First-principles data

Formula	Space group	Method	Remark	Result	expt.
tin monosulfide	P2$_1$/m	r2SCAN+rVV10	-	calculated minimum direct energy gap 0.99 eV	SnS (orthorhombic, Pnma): smallest direct gap 1.3 eV (bulk)
Li$_2$MgZrO$_4$	I-4m2	HSE06	-	calculated minimum direct energy gap 4.93 eV; calculated fundamental gap including spin–orbit effects 4.71 eV	-
TbZnPO	R-3m	HSE06+D3	4f levels left out	calculated minimum direct energy gap 2.14 eV; calculated fundamental gap including spin–orbit effects 2.02 eV	-
Cu2CdGeTe3Se	Cm	HSE06	-	calculated minimum direct energy gap 0.67 eV	-
CuHgAuSnTe3S	Cm	HSE06	-	calculated minimum direct energy gap 0.47 eV	-
Bi$_4$Te$_5$S	R-3m	HSE06	-	calculated minimum direct energy gap 0.72 eV; calculated fundamental gap including spin–orbit effects 0.18 eV	-
W$_2$O$_3$(PO$_4$)$_2$	Pnma	HSE06	-	calculated minimum direct energy gap 4.10 eV	-
beta-zinc oxalate	-	r²SCAN	-	calculated minimum direct energy gap 3.73 eV	-
Ca$_7$W$_4$O$_{19}$	C2/m	HSE06	-	calculated minimum direct energy gap 4.16 eV; calculated fundamental gap including spin–orbit effects 4.08 eV	-
Li2Tl2SnTe4	Fmm2	HSE06	-	calculated minimum direct energy gap 1.19 eV; calculated fundamental gap including spin–orbit effects 0.96 eV	-
Ga$_2$V$_3$O$_8$	Cmce	HSE06	-	calculated minimum direct energy gap 1.05 eV	-
TlBSe$_3$	Cc	HSE06	-	calculated minimum direct energy gap 2.19 eV; calculated fundamental gap including spin–orbit effects 1.57 eV	-
Sr$_2$TaN$_3$	C2/c	HSE06	-	calculated minimum direct energy gap 3.55 eV; calculated fundamental gap including spin–orbit effects 3.50 eV	-
CuGeAsS	Pca2$_1$	HSE06	-	calculated minimum direct energy gap 1.25 eV	-
barium thorate	Pnma	HSE06	-	calculated minimum direct energy gap 5.53 eV	-
orthorhombic neodymium orthoferrite	-	HSE06	4f levels left out	calculated minimum direct energy gap 3.63 eV	optical gap 2.06 eV (orthorhombic)
CsTaN2	I-42d	HSE06	-	calculated minimum direct energy gap 3.26 eV; calculated fundamental gap including spin–orbit effects 3.14 eV	CsTaN2 (Fd-3m): band gap 2.2 eV (powder, diffuse reflectance)
monoclinic strontium metaniobate	-	HSE06	-	calculated minimum direct energy gap 4.54 eV; calculated fundamental gap including spin–orbit effects 4.53 eV	band gap 4.18 eV (powder, UV-vis diffuse reflectance absorption edge)
Ba$_2$Hf$_7$O$_{16}$	R-3	HSE06	-	calculated minimum direct energy gap 5.93 eV; calculated fundamental gap including spin–orbit effects 5.71 eV	-
Cu$_4$HfTe$_4$	P-43m	HSE06	-	calculated minimum direct energy gap 2.31 eV; calculated fundamental gap including spin–orbit effects 2.06 eV	-
SrSiN$_2$	P2$_1$/c	HSE06	-	calculated minimum direct energy gap 4.27 eV	band gap 4.2 eV (powder, diffuse reflectance)
mercury(II) tellurite	P-1	HSE06	-	calculated minimum direct energy gap 3.82 eV	-
wurtzite indium arsenide	P6$_3$mc	HSE06	-	calculated minimum direct energy gap 0.47 eV	InAs (wurtzite, P63mc): band gap 0.44 eV (nanostructure, 300 K, polarized photocurrent spectroscopy)
Sr$_4$MoO$_6$	R-3c	HSE06	-	calculated minimum direct energy gap 1.81 eV	-
Hg$_3$BeS$_4$	I-42m	HSE06+D3	-	calculated minimum direct energy gap 1.48 eV; calculated fundamental gap including spin–orbit effects 1.48 eV; density ρ 7.15 g/cc; energy above the convex hull of competing phases 29 meV per atom	-
AgSnF$_6$	P-1	HSE06	-	calculated minimum direct energy gap 2.97 eV	-
cadmium pyroniobate	Fd-3m	HSE06	-	calculated minimum direct energy gap 4.01 eV; calculated fundamental gap including spin–orbit effects 3.54 eV	-
Na$_2$BeSe$_2$	Ibam	HSE06	-	calculated minimum direct energy gap 3.99 eV; calculated fundamental gap including spin–orbit effects 3.86 eV	-
ZnGeTeO$_6$	P312	HSE06	-	calculated minimum direct energy gap 4.24 eV; calculated fundamental gap including spin–orbit effects 4.06 eV; density ρ 6.16 g/cc; energy above the convex hull of competing phases -1 meV per atom	-
Cu2MoO5	C2/m	HSE06	-	calculated minimum direct energy gap 3.26 eV; density ρ 4.57 g/cc; energy above the convex hull of competing phases 24 meV per atom	-
Na$_5$ICl$_4$	R-3m	HSE06	-	calculated minimum direct energy gap 3.90 eV	-
SrBi$_2$Te$_4$	R-3m	HSE06	-	calculated minimum direct energy gap 1.26 eV	-